| formula | space group | system | experiment | theory | remark | top zone-centre optical mode [cm-1] |
|---|---|---|---|---|---|---|
| SnSi2 | I41/amd, No. 141 | (001) plane strained biaxially by -0.75% | - | PBEsol | without LO-TO splitting | 441 |
| BeCdHg2Te4 | P-42m | - | - | PBEsol | without LO-TO splitting | 405 |
| Na2InYI6 | R3, No. 146 | - | - | PET-OMAD-S (machine-learned potential) | without LO-TO splitting | 159 |
| FeGa | Pm-3m, No. 221 | at the lattice parameters of FeAl | - | r2SCAN | without LO-TO splitting | 284 |
| Ge5S4Se | R-3m, No. 166 | - | - | PET-OMAD-S (machine-learned potential) | without LO-TO splitting | 251 |
| NaCdPO4 | I-4 | - | - | PBEsol | without LO-TO splitting | 993 |
| YCd2SbO6 | R3, No. 146 | [0001]–[11-20] shear strain: +2.25% | - | HSE06 | without LO-TO splitting | 724 |
| Mn2Fe3 | Fmmm, No. 69 | - | - | PBEsol | without LO-TO splitting | 320 |
| Rb2PoI6 | I4/m, No. 87 | - | - | PBEsol | without LO-TO splitting | 139 |
| Ba2MnZn2P2O2 | I4/mmm, No. 139 | - | - | PBEsol | without LO-TO splitting | 410 |
| K2HgSnTe4 | I-42m, No. 121 | - | - | PET-OMAD-S (machine-learned potential) | without LO-TO splitting | 184 |
| germanium | - | at p = 1 GPa | Ge (Fd-3m): highest zone-centre phonon 300 cm⁻¹ (at room temperature, by Raman spectroscopy, on intrinsic Ge) | r2SCAN | without LO-TO splitting | 300 |
| CsCl-type iron monosilicide | - | (110) plane strained biaxially by +1% | unstrained FeSi (cubic B20, P213): highest zone-centre phonon 436 cm⁻¹ (Raman scattering) | CHGNet 0.3.0 (machine-learned potential) | without LO-TO splitting | 88 |
| KNaCu2Te2 | P-3m1, No. 164 | - | - | MACE-MPA-0 (machine-learned potential) | without LO-TO splitting | 177 |
| SrTiSb | I4/mmm, No. 139 | (110) plane strained biaxially by -0.5% | - | HSE06 | without LO-TO splitting | 231 |
| Sc4PSe3 | Pm-3m, No. 221 | (111) plane strained biaxially by +1% | - | r2SCAN | without LO-TO splitting | 279 |
| Cu2STe | P-4m2, No. 115 | - | - | r2SCAN | without LO-TO splitting | 327 |
| Ba2AgCu | R3m, No. 160 | - | - | HISS | without LO-TO splitting | 123 |
| In3Ga5Se5S3 | P3m1, No. 156 | (0001) plane strained biaxially by +0.75% | - | HSE06+D3(BJ) | without LO-TO splitting | 327 |
| alpha-iron disilicide | - | +1% [001] uniaxial strain | - | r2SCAN | without LO-TO splitting | 540 |
| RbNaMgO2 | C2/c, No. 15 | at p = 15 GPa | - | PBEsol | without LO-TO splitting | 708 |
| Cs2MgPbTe4 | I-42m, No. 121 | - | - | PBEsol | without LO-TO splitting | 233 |
| PbHg2MgTe4 | I-4, No. 82 | - | - | LDA | without LO-TO splitting | 250 |
| LaFe2Ge2 | I4/mmm, No. 139 | - | - | HSE06 | without LO-TO splitting | 337 |
| MgPt2Al | P4/mmm | - | - | PBEsol | without LO-TO splitting | 357 |
| defect chalcopyrite cadmium aluminum selenide | - | at the lattice parameters of MgAl2Se4 | - | SOGGA | without LO-TO splitting | 378 |
| ZrSi2 | Cmcm | -3% biaxial strain in the (001) plane, other dimensions held | - | HSE06 | without LO-TO splitting | 477 |
| AgGaCl3Br | P1 | -2% uniaxial strain along [100] | - | HISS | without LO-TO splitting | 374 |
| Ba3PtAu2Sb3 | R32 | - | - | r2SCAN | without LO-TO splitting | 172 |
| Mg2ZrN2 | P-3m1, No. 164 | - | - | HSE06 | without LO-TO splitting | 493 |
| MgCdSSe | P3m1 | +3% biaxial strain in the (0001) plane, other dimensions held | - | r2SCAN | without LO-TO splitting | 316 |
| RePd8 | I4/mmm, No. 139 | - | - | r2SCAN | without LO-TO splitting | 217 |